DFT results

molybdenum monocarbide (P63/mmc)
functional: SevenNet-0 (machine-learned potential)
V/N: 10.5 Å³/atom

indium aluminum phosphide (In5AlP6) (P-4m2)
functional: WC
hole effective mass (harmonic mean over directions): 0.146 m_e

27R-SiC (R3m), -2.4% biaxial strain in the (0001) plane
functional: DFT (PBEsol)
strain along the (0001) plane normal: 0.532 %

CeNi2As2 (I4/mmm)
functional: MACE-MPA-0 (machine-learned potential)
V/N: 16.7 Å³/atom

iridium ditelluride (Pnnm)
functional: DFT (PBEsol)
remark: without LO-TO splitting
ω_max(Γ): 196 1/cm

yttrium indium gallium arsenide (YInGaAs3) (C2/m)
functional: LAK
density of states within about 0.4 eV of the Fermi energy: 0.305 states/eV per atom

ruthenium cobalt nickel silicide (Ru2Co2NiSi10) (Cm), +2% equibiaxial strain in (001)
functional: MACE-MPA-0 (machine-learned potential)
E_strain: 6.673 meV/atom
avg. in-plane stress (+ = tension): 3.767 GPa

potassium lanthanum chromium oxide (KLaCrO4) (Cmmm), ↑↓↑↓ spin stacking of (001) planes
functional: DFT (PBE)
V/N: 13.5 Å³/atom

titanium tin telluride (TiSnTe4) (P2/m), [010] axis strained uniaxially by -1%
functional: DFT (PBE)
density of states within about 0.2 eV of the Fermi energy: 0.506 states/eV per atom

silver copper sulfide (AgCuS2) (P21/c), -1.2% equibiaxial strain in (001)
functional: PBE+D3
density of states within about 0.2 eV of the Fermi energy: 0.396 states/eV per atom

GeTa4C4Sn (P3m1), [11-20], [1-100] shear strain component = +1.12%
functional: rev-vdW-DF2
density of states within about 0.2 eV of the Fermi energy: 0.300 states/eV per atom

β-quartz silica, +1.6% equibiaxial strain in (0001)
functional: non-SCC DFTB (tight binding)
V/N: 13.2 Å³/atom
experiment: unstrained SiO2 (P6222): volume 13.23 Å³/atom (diffraction)

Ni2PdIn3 intermetallic (Cmmm), +2% equibiaxial strain in (001)
functional: CHGNet 0.3.0 (machine-learned potential)
V/N: 19.0 Å³/atom

calcium dysprosium cobalt arsenide (CaDyCo3As4) (I4/mmm)
functional: DFT (PBE)
lattice parameter a: 3.992 Å
lattice constant c: 38.41 Å

titanium platinum nickel germanide (Ti4Pt3NiGe4) (R3m)
functional: DFT-LDA
remark: doubtful: it includes the strain energy of another functional's geometry
formation energy: -0.85 eV/atom

cesium silver oxide (CsAg3O2) (P-3m1), -0.8% equibiaxial strain in (0001)
functional: DFT (PBEsol)
V/N: 24.6 Å³/atom

2H-tin disulfide, 6 GPa
functional: PBE+D3(BJ)
V/N: 19.9 Å³/atom

hafnium manganese copper phosphide (Hf3Mn2Cu9P7) (Amm2)
functional: DFT (PBE)
largest atomic spin magnetic moment: 3.150 μB

YSc2AlN4 (I-4m2), +1.5% biaxial strain in the (001) plane
functional: PET-OMat-S (machine-learned potential)
E_strain: 5.796 meV/atom
avg. in-plane stress (+ = tension): 5.058 GPa

gallium tantalum carbide (GaTaC2) (P63mc)
functional: DFT (PBEsol)
formation energy: 0.32 eV/atom

TiWCN (R3m)
functional: DFT (PBEsol)
density of states within about 0.2 eV of the Fermi energy: 0.338 states/eV per atom
mean magnitude of the group velocity on the Fermi surface: 6.220 10⁵ m/s

rutile magnesium fluoride (P42/mnm), -0.5% equibiaxial strain in (001)
functional: PET-MAD-S 1.6+D3(BJ) (machine-learned potential)
V/N: 10.6 Å³/atom
experiment: unstrained MgF2 (P42/mnm): volume 10.88 Å³/atom (diffraction)

Li4CaB2O6 (Pnnm), +3% biaxial strain in the (100) plane, other dimensions held
functional: DFT (PBE)
remark: doubtful
hole effective mass (harmonic mean over directions): 4.149 m_e

fcc gold, [001] axis strained uniaxially by -0.8%
functional: DFT (PBEsol)
V/N: 17.0 Å³/atom
experiment: unstrained Au (Fm-3m): volume 16.88 Å³/atom (293 K, diffraction)